Ru3Ti [Imm2, orthorhombic] was studied in PET-OMat-S (machine-learned potential), where its atomic volume equals 14 Å³/atom. AgAuPd2Sn4 [P-3m1, trigonal] (uniaxial strain ε = +1.5% along [0001]) was studied in DFT (LDA), where its density of electronic states g(E) within roughly 0.2 eV on either side of the Fermi level equals 0.364 states/eV per atom. Within HSE06+D3(BJ), C6H16Al2Cl4N2 [P-1, triclinic] (external pressure of 1 GPa) is found to have a calculated VBM–CBM gap of 7.0 eV. Hf5In2N3 [R-3m] was studied in DFT (PBEsol), where its density of electronic states g(E) within roughly 0.2 eV on either side of the Fermi level equals 0.369 states/eV per atom. ScIn3C3 [P63/mmc] was studied in SCAN+rVV10, where its hole conductivity effective mass (directional harmonic mean) equals 0.187 m_0. Within vdW-DF-C09, Li2Ba2AsBi [Amm2] is found to have a hole conductivity effective mass (directional harmonic mean) of 0.207 m_0. In experiments on unstrained O6V2Zn (C2/m), the smallest direct gap is 2.6 eV (powder, diffuse reflectance). Within DD-r²SCANH, O6V2Zn [C2, monoclinic] (uniaxial strain ε = -1% along [100]) is found to have a calculated E_g^dir of 4.782 eV. C7H5F2NO [P21, monoclinic] (external pressure of 4 GPa) was studied in SG4, where its calculated VBM–CBM gap equals 3.3 eV.